At the PET-OMAD-S (machine-learned potential) level, MgZnSi2P4 in I-4 shows a cell volume per atom of 19.7 Å³ per atom. According to HSE, ZrTa2W3 in P2/m has a cell volume per atom of 17.3 Å³ per atom. At the vdW-DF2 level, LiI in P-3m1 (-1% uniaxial strain along [1-100]) shows a cell volume per atom of 34.5 Å³ per atom. In experiments on unstrained LiI (Fm-3m), the volume is 27.00 Å³/atom (diffraction). At the DD-RSH-CAM level, HfMn2O6 in P-31m (remark: not the ground state) shows a computed electronic band gap of 4.03 eV. At the AM05 level, NbNiPt in C2/c (+3% biaxial strain in the (001) plane) shows a density of states within about 0.2 eV of the Fermi energy of 0.725 states/eV per atom. According to PET-OMat-S (machine-learned potential), TiAl7 in Fm-3m has a longitudinal sound velocity vl (polycrystalline) of 6.958 km s⁻¹, an aggregate shear-wave velocity VS of 3.674 km s⁻¹ and a Debye temperature from elastic wave velocities of 482.9 K. At the r²SCAN level, InAl4Sb5 in I-4 shows a frequency of the lowest Γ-point optical mode (negative values denote imaginary frequencies) of 69.16 cm^-1, an average κL at 300 K of 20.62 W m⁻¹ K⁻¹, an in-plane (⊥ c) lattice thermal conductivity at 300 K of 20.96 W m⁻¹ K⁻¹, a lattice thermal conductivity κL along c at 300 K of 19.95 W m⁻¹ K⁻¹ and a directionally averaged lattice thermal conductivity at 300 K without isotope scattering of 20.92 W m⁻¹ K⁻¹. According to HSE, Sn2Si2CGe3 in Amm2 (remark: without LO-TO splitting) has a highest phonon wavenumber at q = 0 (without LO–TO splitting) of 543 cm^-1. At the LAK level, RuPd3Al4 in Im-3m shows a density of states within about 0.4 eV of the Fermi energy of 0.386 states/eV per atom. According to GAM, LaGaOTe2 in Pca21 (remark: doubtful: it includes the strain energy of another functional's geometry) has an E_form of -1.32 eV atom⁻¹. At the DD-PBE0 level, RhSc3S6 in R-3 shows a computed electronic band gap of 1.14 eV. According to r²SCAN, In4As3Sb in Pmm2 (remark: without LO-TO splitting) has a highest phonon wavenumber at q = 0 (without LO–TO splitting) of 217 cm^-1. According to HSE, LaMgAg2In2 in P-3m1 has a cell volume per atom of 24.1 Å³ per atom. At the HSE06+BSE level, HfZr3O8 in Pm shows a BSE refractive index at 589 nm of 2.431. At the HSE level, Na2LiTaS4 in P-42m shows a computed smallest direct gap of 4.333 eV. According to GGA-PBEsol, Rb3ScCl6 in R-3 has a mean clamped-ion dielectric constant of 2.647, a polarization-averaged long-wavelength refractive index of 1.627 and an optical anisotropy Δn (ne − no) of 0.014. At the GGA-PBEsol level, BaPtAl3 in I4mm (on the lattice of BaPtSi3) (remark: without LO-TO splitting) shows a highest phonon wavenumber at q = 0 (without LO–TO splitting) of 373 cm^-1. According to r²SCAN, Sr3Ti2HfO9 in P-3m1 (remark: doubtful) has a hole effective mass (harmonic mean over directions) of 1.219 mₑ. At the GGA-PBEsol level, In2GaAl2N5 in R3m (+1% uniaxial strain along [1-100]) shows a cell volume per atom of 12.6 Å³ per atom. At the PET-OMAD-S (machine-learned potential) level, SrAgIn2 in R3m shows a bulk modulus K of 39 GPa. According to r²SCAN, ramsdellite TiO2 (+2.4% biaxial strain in the (100) plane, other dimensions held) has an average nearest-neighbour interatomic distance of 1.889 angstrom, a minimum distance from O to its nearest neighbors of 1.876 angstrom and a longest O–neighbour distance in the first coordination sphere of 2.084 angstrom. According to r²SCAN, HfRhNiSn in F-43m has a computed electronic band gap of 0.00 eV. At the rev-vdW-DF2 level, AlBN2 in Cm (+0.75% biaxial strain in the (001) plane) (remark: without LO-TO splitting) shows a highest phonon wavenumber at q = 0 (without LO–TO splitting) of 1107 cm^-1. According to HSE, HfIrGe in P-6m2 has a Debye temperature from elastic wave velocities of 331.9 K. In the lab, HfIrGe (Pnma) shows a Debye temperature of 301 K (polycrystal, calorimetric, T^3 term of low-temperature specific heat).